Calculated properties

Q: What does PET-MAD-S 1.6 (machine-learned potential) give for Al2B3N5 (space group I-4m2) (under an applied pressure of 2 GPa)?
A: The volume is 7.5 Å³/atom.

Task: estimate the r2SCAN result for ZnCu2Ir (space group I4/mmm).
Answer: density 12.57 g/cm³, mean distance to the nearest neighbour 2.612 Å, lattice constant a 3.727 Å, lattice constant c 7.319 Å and mean distance from the Cu site to its 12 nearest neighbours 2.620 Å

Q: What does r²SCAN+SOC give for CuIrBa2 (space group R3m)?
A: The density of states within about 0.2 eV of the Fermi level is 0.547 states/eV per atom.

Q: What does r²SCAN+SOC give for PbRaLi2Se4 (space group I-42m)?
A: The volume is 28.9 Å³/atom.

Q: What does rev-vdW-DF2 give for AuGaS2 (space group I-42d)?
A: The formation energy is -0.43 eV/atom.

In the lab, unstrained CdS (P63mc) shows a volume of 25.12 Å³/atom (diffraction).
Q: What does LDA give for wurtzite CdS (space group P63mc) (+2% strain applied along the [0001] axis)?
A: The volume is 24.6 Å³/atom.

Task: estimate the rev-vdW-DF2 result for In2Ag2S3Se (space group C2) (remark: doubtful: it includes the strain energy of another functional's geometry).
Answer: formation energy -0.45 eV/atom

Task: estimate the TM result for Bi3Al3KCs2H3 (space group R3).
Answer: formation energy -0.25 eV/atom

Q: What does r2SCAN give for NbPd2Al (space group P4/mmm) (at 6 GPa)?
A: The density of states within about 0.2 eV of the Fermi level is 0.549 states/eV per atom and the mean Fermi velocity is 5.003 10⁵ m/s.

Q: What does r2SCAN give for InBiS3 (space group P21/m) ((010)-plane biaxial strain: -0.8%)?
A: The lowest optical phonon at the zone centre (negative if imaginary) is 40.00 cm⁻¹, the mean electronic relative permittivity is 8.674 and the long-wavelength refractive index (mean over directions) is 2.945.

Measurements on Y2O3 (Ia-3) find a volume of 14.87 Å³/atom (diffraction).
Task: estimate the PBEsol result for Y2O3 (space group R-3c).
Answer: volume 14.3 Å³/atom

Task: estimate the HSE06 result for Mo3Ta2W (space group Cmm2).
Answer: density of states within about 0.2 eV of the Fermi level 0.451 states/eV per atom, shear modulus (Hill average) 101.3 GPa, Young's modulus (Hill average) 269.3 GPa, Poisson's ratio (Hill average) 0.329, longitudinal speed of sound in a polycrystal 5.297 km/s and transverse speed of sound in a polycrystal 2.673 km/s

Q: What does HSE06+D3(BJ) give for Cd4SbAs3Br4 (space group Cm) (remark: doubtful: it relaxed to a cell whose proportions differ from the given one's by over 8%)?
A: The hole mass (harmonic mean over directions) is 0.913 m_e.

Task: estimate the r2SCAN result for NdNaSe2 (space group R-3m).
Answer: formation energy -2.00 eV/atom

Q: What does AM05+U+SOC give for Mg3Mn3Se4Te2 (space group P3m1) (remark: not the ground state)?
A: The largest spin moment on one atom is 4.624 μB and the largest orbital moment on one atom, in size is 0.012 μB.

Task: estimate the PBEsol result for Ga5As4Sb (space group I-4m2).
Answer: bulk modulus 65 GPa